| formula | space group | case | method | remark | result | expt. |
|---|---|---|---|---|---|---|
| magnesium zinc oxide (MgZn2O3) | I4/mmm, #139 | under 4.5 GPa pressure | evGW@r2SCAN | doubtful: differences from other cells or methods may come from unequal k-meshes, smearings or other settings | calculated smallest direct gap 5.593 eV | MgZn2O3 (alloy, P63mc): band gap = 3.99 eV (film, optical transmission) |
| Ba2BrH3 | P-3m1, #164 | shear strain of +1.5% between the [11-20] and [1-100] directions | HSE06 hybrid DFT | - | calculated smallest direct gap 3.437 eV | - |
| potassium lithium mercury selenide (KLiHgSe2) | I-4m2, #119 | - | r2SCAN0 | - | calculated smallest direct gap 2.267 eV | - |
| As2GaIn2P | Cm, #8 | - | HSE06 hybrid DFT | - | calculated smallest direct gap 0.888 eV; hole mass (harmonic mean over directions) 0.125 m_e | - |
| CTe2 | R-3c | - | r2SCAN+D3(BJ) | - | calculated smallest direct gap 1.352 eV | - |
| francium gallium oxide (FrGaO2) | I-42d, #122 | under biaxial strain of -3.6% in the (001) plane, other dimensions fixed | HSE06 hybrid DFT | - | calculated smallest direct gap 4.996 eV | - |
| ClPSe | P3m1, #156 | cell parameters taken from AsSeCl | DFT-LDA | - | calculated smallest direct gap 0.840 eV | - |
| cubic ZrO2 | Fm-3m | - | WC | - | calculated smallest direct gap 3.773 eV | ZrO2 (monoclinic, P21/c): smallest direct gap = 5.3 eV (electron energy loss spectroscopy) |
| mercury zinc selenide (HgZnSe2) | P-4m2, #115 | under 6 GPa pressure | N12-SX | - | calculated smallest direct gap 1.098 eV | - |
| Cl2F2La2Se | R-3m, #166 | +2.4% uniaxial deformation along [1-100] | HSE06+D3(BJ) | - | calculated smallest direct gap 3.653 eV; energy relative to the unstrained cell 3.878 meV/atom; uniaxial stress, positive in tension 2.335 GPa | - |
| Sr2AlO3H | I4mm | at 6 GPa | WC | - | calculated smallest direct gap 4.429 eV | - |
| yttrium scandium oxide (YScO3) | R32, #155 | - | r2SCAN+D3(BJ)-ATM | - | calculated smallest direct gap 5.007 eV | - |
| magnesium zinc oxide (MgZnO2) | P-6m2, #187 | under 8 GPa pressure | r2SCAN meta-GGA | - | calculated smallest direct gap 2.697 eV | MgZnO2 (alloy, P63mc): band gap = 4.5 eV (film) |
| CdHf2Mg2O8Zn | Imm2, #44 | cell parameters taken from Mg2ZnCdPt2O8 | PBE0 | - | calculated smallest direct gap 5.681 eV | - |
| 2H-BaNiO3 | P63/mmc | -2% uniaxial strain along [0001] | HSE06 hybrid DFT | - | calculated smallest direct gap 3.320 eV; energy relative to the unstrained cell 4.689 meV/atom; uniaxial stress, positive in tension -5.755 GPa | - |
| strontium gold phosphide (Sr2AuP) | Fm-3m, #225 | - | PBE0 | - | calculated smallest direct gap 1.859 eV | - |